Calculated properties

When Cs2AuCuTe2 [#12] (in the unit cell of Rb2AuCuTe2) is calculated with HSE06, the mean distance to the nearest neighbour is 2.914 Å and the mean distance from the Cs site to its 9 nearest neighbours is 3.830 Å.
When HfZrNi4Si4 [#65] is calculated with HSE03, the density of states within about 0.2 eV of the Fermi level is 0.383 states/eV per atom.
We ran HSE06 on SrCF [#12] and found that its calculated band gap is 5.02 eV.
We ran HSE06 on Ba2Ge2AsP3 [C2] (+0.8% uniaxial strain along [001]) and found that its lattice constant a is 10.79 Å, its lattice constant b is 7.198 Å, its lattice constant c is 7.332 Å, its density is 4.603 g/cm³, its mean distance to the nearest neighbour is 2.562 Å and its shortest distance from P to its first shell of neighbours is 2.326 Å.
When Li5NBr2 [#71] is calculated with r2SCAN, the formation energy is -1.20 eV/atom.
When Li2MnBr5 [#8] is calculated with r2SCAN, the electron effective mass is 0.84 m_e.
We ran r2SCAN on Ni2Ge [P63/mmc] and found that its formation energy is -0.25 eV/atom. In the lab, Ni2Ge (Pnma) shows a formation enthalpy of -110.1 kJ/mol.
When La4Sc4Ge4CN [#65] (ε_[100] = +0.8%, uniaxial) is calculated with r2SCAN, the lattice constant a is 6.344 Å, the lattice constant b is 15.98 Å, the lattice constant c is 6.286 Å, the density is 5.483 g/cm³, the mean distance to the nearest neighbour is 2.563 Å and the shortest distance from Sc to its first shell of neighbours is 2.220 Å.
When β-WO3 [#60] (ε_[001] = +1.2%, uniaxial) is calculated with HSE06 (remark: doubtful), the hole mass (harmonic mean over directions) is 1.575 m_e.
When MgAg2SiSe4 [#121] is calculated with LDA, the volume is 23.9 Å³/atom.
When rock salt TaC [#225] ((111) biaxial strain, ε∥ = -3.6%, ε⊥ = 0) is calculated with AM05, the density of states within about 0.2 eV of the Fermi level is 0.287 states/eV per atom and the mean Fermi velocity is 10.09 10⁵ m/s.
When Ta4N5 [#87] (ε_[100] = -1.5%, uniaxial) is calculated with CHGNet 0.3.0 (machine-learned potential), the volume is 11.3 Å³/atom.
We ran HSE06 on Ba2ScBiPb2O9 [#65] and found that its calculated smallest direct gap is 2.269 eV.
When C6H5FN2S2 [P21/c] is calculated with HSE06+D3, the mean distance from the S site to its first shell of neighbours is 1.687 Å.
We ran HSE06 on InAl4NP4 [#160] and found that its calculated smallest direct gap is 0.499 eV.
We ran r2SCAN on Ru6Ga5Sn [#65] and found that its volume is 14.0 Å³/atom.
We ran r2SCAN on Sr6ZnAl [#69] and found that its volume is 42.7 Å³/atom.
When wurtzite HgS is calculated with PBEsol, the volume is 25.5 Å³/atom. Experiment gives HgS (F-43m) a volume of 25.05 Å³/atom (diffraction).
When CoAgCu2Al6 [#156] is calculated with PET-OMat-S (machine-learned potential), the elastic constant C44 is 54.29 GPa, the Poisson's ratio (Hill average) is 0.274, the longitudinal speed of sound in a polycrystal is 6.067 km/s, the transverse speed of sound in a polycrystal is 3.388 km/s and the elastic Debye temperature is 453.2 K.
When NiGaO3 [#194] (in the unit cell of MnGaO3) is calculated with PBEsol, the magnetic moment is 0.20 μB/atom.
We ran rVV10 on TaVTi2Se8 [#2] and found that its density of states within about 0.4 eV of the Fermi level is 0.532 states/eV per atom, its spin polarisation near the Fermi level is 34.21 % and its largest spin moment on one atom is 1.352 μB.
When Ti5Te4 [I4/m] is calculated with HSE06, the density of states within about 0.2 eV of the Fermi level is 0.484 states/eV per atom.
When Os3O6Br5Cl [#42] (ε_[100] = +1%, uniaxial) is calculated with r²SCAN+D3(BJ), the lattice constant a is 5.299 Å, the lattice constant b is 15.62 Å, the lattice constant c is 14.84 Å, the density is 5.955 g/cm³, the mean distance to the nearest neighbour is 2.102 Å and the shortest distance from O to its first shell of neighbours is 1.856 Å.
When HfSe2 [#29] is calculated with PBEsol, the shear modulus (Hill average) is 37.09 GPa, the Young's modulus (Hill average) is 97.01 GPa, the Poisson's ratio (Hill average) is 0.308, the longitudinal speed of sound in a polycrystal is 3.982 km/s and the transverse speed of sound in a polycrystal is 2.097 km/s.
When Ge2Sn7C3 [#8] is calculated with r2SCAN, the density is 6.283 g/cm³, the mean distance to the nearest neighbour is 2.297 Å, the lattice constant a is 19.96 Å, the lattice constant b is 3.414 Å, the lattice constant c is 8.729 Å and the β of the conventional cell is 115.9 °.
When TiTaCo2Al4 [#25] is calculated with PBEsol, the formation energy is -0.33 eV/atom.
When FeCo2PdN [P4/mmm] is calculated with MGGAC, the magnetic moment is 1.36 μB/atom.
When Co3Pt2 [#164] is calculated with PBEsol (remark: doubtful), the magnetocrystalline anisotropy (positive for an easy axis) is 0.153 meV/atom and the magnetocrystalline anisotropy per volume (positive for an easy axis) is 1.944 MJ/m³.
When LaCuF6 [#166] is calculated with MS-PBEl, the magnetic moment is 0.25 μB/atom.
When CdPbP2 [P-4m2] is calculated with rSCAN, the reflectance at 589 nm is 32.34 %, the refractive index at 589 nm is 3.094, the extinction coefficient at 589 nm is 1.237, the refractive index at 193 nm is 1.377 and the extinction coefficient at 193 nm is 2.276.
When A15 Nb3Ge is calculated with HSE06 (remark: doubtful: it includes the strain energy of another functional's geometry), the formation energy is -0.40 eV/atom.
When Ti4Mn3Pd [#123] (ε_[110] = +0.8%, uniaxial) is calculated with r2SCAN (remark: doubtful), the lattice constant a is 4.320 Å, the lattice constant c is 6.061 Å, the density is 6.794 g/cm³, the mean distance to the nearest neighbour is 2.615 Å, the shortest distance from Mn to its first shell of neighbours is 2.591 Å and the longest distance from Mn to its first shell of neighbours is 2.688 Å.